CsVO₃ (No. 57) / B3LYP (remark: it relaxed far from the starting structure) / computed band gap 4.81 eV; vs expt.: optical gap = 3.37 eV (powder, indirect transition, Tauc plot)
alpha-Sn (Fd-3m) / PBE0 / average volume per atom 35.0 Å³/atom; vs expt.: volume = 34.19 Å³/atom (diffraction)